First-principles data

In the lab, MoGe2 (phase not stated) at ambient pressure shows a band gap of 0 eV (metallic, no gap). At the PBEsol level, β-molybdenum digermanide (at a pressure of 3 GPa) shows a theoretical E<sub>g</sub> of 0.00 eV.

According to PBEsol, ordered GeS<sub>0.5</sub>Se<sub>0.5</sub> (space group R-3m) has a bulk modulus of 69 GPa.

At the MACE-MPA-0 (machine-learned potential) level, ordered SiS<sub>0.5</sub>Se<sub>1.5</sub> (space group C2) shows a formation energy from the elements of -0.47 eV per atom.

According to PBEsol, In3Al2P5 (space group R3m) has a lattice constant a of 4.039 Å, a c of 49.56 Å, a mass per unit volume of 3.936 g/cm³, a nearest-neighbor distance averaged over all atoms of 2.443 Å, a min. Al–1NN distance of 2.356 Å and a maximum first-shell Al–neighbour separation r<sub>max</sub> of 2.437 Å.

According to PBE, MgZnCd<sub>2</sub>F<sub>8</sub> (space group Immm) (remark: doubtful: it includes the strain energy of another functional's geometry) has a formation energy from the elements of -2.51 eV per atom.

According to PBE, Ge3SSeTe (space group P3m1, no. 156) (biaxially strained by -1.5% in the (11-20) plane) has a cell volume per atom of 23.6 A^3/atom.

At the LDA level, a sheet of MoTe2 (-0.8% uniaxial strain in its plane, at right angles to a shortest lattice vector) (remark: without LO-TO splitting) shows an ω<sub>max</sub>(Γ) of 296 cm⁻¹.

At the MACE-MPA-0 (machine-learned potential) level, ZrSi<sub>4</sub>GeN<sub>8</sub> (space group I-4) shows a cell volume per atom of 11.1 A^3/atom.

At the mBJ level, anatase-type SnO2 (space group I41/amd) (remark: doubtful) shows a hole conductivity effective mass (directional harmonic mean) of 4.133 mₑ.

At the rev-vdW-DF2 level, ordered TiSe<sub>0.75</sub>Te<sub>1.25</sub> (space group Pm) shows a formation energy from the elements of -0.88 eV per atom.

According to PBEsol, Lu<sub>2</sub>GaScS<sub>6</sub> (space group P-6m2) has a cell volume per atom of 22.4 A^3/atom.

At the rigid-ion Morse (force field) level, Ba<sub>2</sub>SrZr<sub>2</sub>SnO<sub>9</sub> (space group P3m1) ((0001) in-plane biaxial strain of -1%) shows a cell volume per atom of 14.2 A^3/atom.

As measured, SiO2 (P42/mnm) has an optical gap of 8.75 eV (single crystal, 290 K, optical absorption threshold). According to HSE06, SiO2 (space group I41/amd) has a theoretical direct gap E<sub>g</sub>,dir of 8.967 eV.

According to PBE, CeO6Pb2Ta (space group R3) has a net magnetic moment μ of 0.10 μB/atom.

According to PBEsol, ordered RuGe<sub>0.25</sub>Si<sub>0.75</sub> (space group R3) has a formation energy from the elements of -0.58 eV per atom.

At the r²SCAN level, LiBO2 (space group P21/c) shows an average electron effective mass of 0.63 mₑ.

At the PBEsol level, ordered Cd<sub>0.5</sub>Zn<sub>0.5</sub>S (space group P-4m2) (at a pressure of 3 GPa) shows a hole conductivity effective mass (directional harmonic mean) of 0.320 mₑ.

Experiment gives MgO (Fm-3m) a volume of 9.35 Å³/atom (300 K, diffraction). According to LDA, wurtzite MgO (space group P63mc) has a cell volume per atom of 11.7 A^3/atom.

According to rev-vdW-DF2, H<sub>2</sub>Mg<sub>2</sub>SiO<sub>5</sub> (space group Imm2) ((001) in-plane biaxial strain of +1%) has a theoretical direct gap E<sub>g</sub>,dir of 4.571 eV.

According to PBE, scandium sesquiselenide (space group Pnma) ((100) in-plane biaxial strain of +1%) has an energy difference ΔE with respect to the unstrained lattice of 1.518 meV per atom and a half-trace of the in-plane stress tensor (compression negative) of 1.185 GPa.

According to PBE, NiAs-type manganese(II) selenide has a lowest Γ-point phonon frequency excluding acoustic modes (imaginary reported as negative) of 81.00 cm⁻¹.

At the PBEsol level, NaGaF<sub>4</sub> (space group Cmcm) shows a cell volume per atom of 16.0 A^3/atom.

According to PBE, Si<sub>2</sub>CGe (space group R3m) has a formation energy from the elements of 0.36 eV per atom.

Measurements on NaVO2 (C2/m) find an ordered moment of 0.98 μB (powder, for V). At the r²SCAN level, O3-NaVO<sub>2</sub> (remark: not the ground state) shows a largest single-site spin moment (m<sub>max</sub>) of 1.845 μB.